Simulation summary

According to PBE, O$_5$Ta$_2$ (Cmmm, orthorhombic) has a unit-cell parameter a of 3.859 Å, a unit-cell parameter b of 13.12 Å, a c lattice constant of 3.877 Å, a volumetric mass density of 7.479 g/cm3, an average nearest-neighbor distance ⟨d$_{NN}$⟩ of 1.942 Å and a shortest O–neighbor distance in the first coordination shell of 1.908 Å. Experiment gives O5Ta2 (orthorhombic) a density of 8 g/cm³.
According to PBE+D3(BJ), HfS$_6$SnZr (P3m1, trigonal) ((0001) plane strained biaxially by -2%) has a unit-cell parameter a of 3.559 Å, a c lattice constant of 17.45 Å, a volumetric mass density of 5.041 g/cm3, an average nearest-neighbor distance ⟨d$_{NN}$⟩ of 2.541 Å, a shortest Zr–neighbor distance in the first coordination shell of 2.541 Å and a maximum distance from Zr to its first-shell neighbors of 2.542 Å.
According to PBE, ScCu4In3O8 (C2/m) (+1.6% biaxial strain in the (001) plane) has a unit-cell parameter a of 12.01 Å, a unit-cell parameter b of 3.370 Å, a c lattice constant of 11.38 Å, a volumetric mass density of 5.664 g/cm3, an average nearest-neighbor distance ⟨d$_{NN}$⟩ of 1.955 Å and a shortest Sc–neighbor distance in the first coordination shell of 2.142 Å.
At the PBE+D3(BJ) level, GaIn$_3$SSe$_3$ (P3m1, trigonal) ((0001) plane strained biaxially by +0.5%) shows a unit-cell parameter a of 3.948 Å, a c lattice constant of 16.38 Å, a volumetric mass density of 5.131 g/cm3, an average nearest-neighbor distance ⟨d$_{NN}$⟩ of 2.590 Å, a shortest In–neighbor distance in the first coordination shell of 2.554 Å and a maximum distance from In to its first-shell neighbors of 2.798 Å.
According to PBE, Ba2FeNbO6 (Amm2) (spins ferromagnetic) has a unit-cell parameter a of 8.424 Å, a unit-cell parameter b of 5.708 Å, a c lattice constant of 5.712 Å, a volumetric mass density of 6.280 g/cm3 and an average nearest-neighbor distance ⟨d$_{NN}$⟩ of 2.142 Å.
At the PBE level, AlN$_6$Sc$_5$ (C2/m, monoclinic) ((001) plane strained biaxially by -2%) shows a unit-cell parameter a of 13.48 Å, a unit-cell parameter b of 3.089 Å, a c lattice constant of 6.346 Å, a volumetric mass density of 4.329 g/cm3, an average nearest-neighbor distance ⟨d$_{NN}$⟩ of 2.158 Å and a shortest N–neighbor distance in the first coordination shell of 2.125 Å.
At the rVV10 level, hexagonal GeSb$_4$Te$_7$ (P$\bar{3}$m1, trigonal) ((0001) plane strained biaxially by -1%) shows a unit-cell parameter a of 4.334 Å, a c lattice constant of 24.20 Å, a volumetric mass density of 6.128 g/cm3, an average nearest-neighbor distance ⟨d$_{NN}$⟩ of 3.062 Å, a shortest Ge–neighbor distance in the first coordination shell of 3.043 Å and a maximum distance from Ge to its first-shell neighbors of 3.043 Å. When unstrained GeSb4Te7 (trigonal layered 147 phase, P-3m1) is measured, a = 4.23, c = 23.82 Å (single crystal, 300 K, powder XRD). When unstrained GeSb4Te7 (trigonal, P-3m1) is measured, the density is 6.503 g/cm³ (calculated from lattice parameters).
At the PBEsol level, Ge$_2$SeTe (R3m, rhombohedral) ((0001) plane strained biaxially by -1%) shows a unit-cell parameter a of 4.006 Å, a c lattice constant of 41.03 Å, a volumetric mass density of 6.149 g/cm3, an average nearest-neighbor distance ⟨d$_{NN}$⟩ of 2.734 Å, a shortest Ge–neighbor distance in the first coordination shell of 2.667 Å and a maximum distance from Ge to its first-shell neighbors of 3.097 Å.
According to PBEsol, GeO$_6$Si$_2$ (C222, orthorhombic) (+1.6% [100] uniaxial strain) has a unit-cell parameter a of 5.225 Å, a unit-cell parameter b of 9.025 Å, a c lattice constant of 5.620 Å, a volumetric mass density of 2.817 g/cm3, an average nearest-neighbor distance ⟨d$_{NN}$⟩ of 1.633 Å and a shortest Si–neighbor distance in the first coordination shell of 1.619 Å.
At the PBE level, BrKNi$_2$P (I4mm, tetragonal) (2 GPa) shows a unit-cell parameter a of 3.640 Å, a c lattice constant of 14.78 Å, a volumetric mass density of 4.535 g/cm3, an average nearest-neighbor distance ⟨d$_{NN}$⟩ of 2.523 Å, a shortest Ni–neighbor distance in the first coordination shell of 2.182 Å and a maximum distance from Ni to its first-shell neighbors of 2.182 Å.
At the PBEsol level, BrIn$_3$O$_4$ (P4/mmm, tetragonal) (8 GPa) shows a unit-cell parameter a of 3.759 Å, a c lattice constant of 7.956 Å, a volumetric mass density of 7.212 g/cm3, an average nearest-neighbor distance ⟨d$_{NN}$⟩ of 2.238 Å, a shortest Br–neighbor distance in the first coordination shell of 3.227 Å and a maximum distance from Br to its first-shell neighbors of 3.978 Å.
At the PBE level, GaNaO$_6$Si$_2$ (C2/c, monoclinic) shows a unit-cell parameter a of 9.727 Å, a unit-cell parameter b of 8.831 Å, a c lattice constant of 5.347 Å, a volumetric mass density of 3.724 g/cm3, an average nearest-neighbor distance ⟨d$_{NN}$⟩ of 1.741 Å and a cell angle beta (conventional cell) of 108.0 °. Experimentally, GaNaO6Si2 (C2/c) has a = 9.553, b = 8.698, c = 5.268 Å (clinopyroxene (beta, low-density form), single crystal, 295 K, single-crystal XRD, on the paper's own axes).
At the PBEsol level, SSeZn$_2$ (P3m1, trigonal) ((0001) plane strained biaxially by -2.4%) shows a unit-cell parameter a of 3.789 Å, a c lattice constant of 19.38 Å, a volumetric mass density of 5.000 g/cm3, an average nearest-neighbor distance ⟨d$_{NN}$⟩ of 2.329 Å, a shortest Se–neighbor distance in the first coordination shell of 2.384 Å and a maximum distance from Se to its first-shell neighbors of 2.435 Å.
According to PBEsol, Hf$_2$NbO$_8$Ti (Pmmm, orthorhombic) ((100) plane strained biaxially by -1.2%) has a unit-cell parameter a of 3.140 Å, a unit-cell parameter b of 6.632 Å, a c lattice constant of 6.662 Å, a volumetric mass density of 7.490 g/cm3, an average nearest-neighbor distance ⟨d$_{NN}$⟩ of 2.008 Å and a shortest Hf–neighbor distance in the first coordination shell of 2.024 Å.
At the PBE+U level, K2CrTa5O15 (Cmmm) shows a unit-cell parameter a of 10.27 Å, a unit-cell parameter b of 15.43 Å and a c lattice constant of 3.883 Å.
According to PBE, Ge$_3$Si$_4$Sn (Pm, monoclinic) ((100) plane strained biaxially by -0.75%) has a unit-cell parameter a of 6.647 Å, a unit-cell parameter b of 3.984 Å, a c lattice constant of 6.930 Å, a volumetric mass density of 4.061 g/cm3, an average nearest-neighbor distance ⟨d$_{NN}$⟩ of 2.422 Å and a shortest Sn–neighbor distance in the first coordination shell of 2.572 Å.